Simulation summary

As measured, ZnS0.2Se0.8 (P63mc) has a band gap of 2.84 eV (nanostructure, UV-vis absorption edge). SSe4Zn5 (space group I-4) was studied in HISS, where its calculated band gap equals 3.04 eV. Within TASK, Al2GeMgN4 (space group I-42m) (under biaxial strain of +3% in the (100) plane) is found to have a calculated band gap of 4.43 eV. Within B3LYP, Cd4Se5Sn (space group I-4) is found to have a calculated band gap of 2.22 eV. Within HSE06, Al3As3In2P2 (space group Imm2) (8 GPa) is found to have a calculated band gap of 1.77 eV. Within HSE06, Ag2LiLuP2 (space group P-3m1) is found to have a calculated band gap of 0.66 eV. CGe3Si3Zr (space group Pmm2) was studied in HSEsol, where its calculated band gap equals 0.00 eV. Within PBEsol, TaNi5 (space group F-43m) (-2.4% uniaxial strain along [111]) is found to have a calculated band gap of 0.00 eV. VPt3 (space group Pm-3m) (+3% uniaxial strain along [001], other dimensions held) was studied in HISS, where its calculated band gap equals 0.00 eV. Within PBEsol+DMFT, Se3Ti2 (space group R-3c) (under biaxial strain of +0.5% in the (0001) plane) is found to have a calculated band gap of 0.00 eV. Within HSE12s, Al2PAs (space group P-4m2) (at 2 GPa) is found to have a calculated band gap of 1.85 eV. Within WC, C3Ta3TiW2 (space group P3m1) is found to have a calculated band gap of 0.00 eV. Within optB88-vdW, CdMgS4Zn2 (space group Cm) is found to have a calculated band gap of 1.90 eV. Au2Cu3In (space group P-62m) was studied in HSE06, where its calculated band gap equals 0.00 eV. CoNiTa4 (space group I422) (uniaxially strained by +1% along [001]) was studied in HSE06, where its calculated band gap equals 0.00 eV. CsKRb2Li4Te4 (space group I4mm) was studied in GW (G₀W₀@r2SCAN), where its calculated band gap equals 3.88 eV. Within sX-LDA, Ga2Se2S (space group Cm) is found to have a calculated band gap of 1.53 eV. Within HSE06, B19 IrW (under biaxial strain of -1.5% in the (100) plane) is found to have a calculated band gap of 0.00 eV. Within PBEsol, NaZnAs (space group P-6m2) (remark: doubtful: the gap is so narrow that the bands may be crossed or inverted) is found to have a calculated band gap of 0.12 eV. Within HSE06, Hg3ZnSe2Te2 (space group R3m) is found to have a calculated band gap of 0.00 eV. GeK2SeTe (space group P2_1/m) was studied in HSE06, where its calculated band gap equals 1.26 eV. platinum dibromide (space group P2_1/c) was studied in PBEsol, where its calculated band gap equals 1.36 eV. Within HSE06, AsBrCl5MgRb (space group P1) is found to have a calculated band gap of 4.36 eV. Br5ClHf2 (space group Amm2) was studied in rVV10, where its calculated band gap equals 0.00 eV. Within optB86b-vdW, ScGe2GaSeS4 (space group Cm) (on the lattice of ScGe2SbSeS4) is found to have a calculated band gap of 0.28 eV. In experiments on La2Ti2O7 (P21), the optical gap is 4.0 eV. Within HSE06, lanthanum dititanate (space group C2/m) is found to have a calculated band gap of 5.72 eV. When LaSi2 (I41/amd) is measured, the band gap is 0 eV (tetragonal, a metal, no gap). alpha-ThSi2-type lanthanum disilicide (space group I4_1/amd) was studied in HISS, where its calculated band gap equals 0.00 eV. HfNiPtZn (space group F-43m) (under biaxial strain of +2% in the (111) plane) was studied in HSE06, where its calculated band gap equals 0.00 eV. Within HSE06, Al5As7In2 (space group R3m) is found to have a calculated band gap of 1.73 eV. AsIrLiSc (space group F-43m) (constrained to the LiScIrSb lattice) was studied in r²SCAN, where its calculated band gap equals 0.00 eV. Cr3Mo2WB6 (space group C2) was studied in LAK, where its calculated band gap equals 0.00 eV. Within DD-r2SCANH+SOC, BeS4Zn3 (space group I-42m) is found to have a calculated band gap of 4.60 eV. LiBaAgVSe4 (space group I-4) was studied in r²SCAN, where its calculated band gap equals 0.00 eV.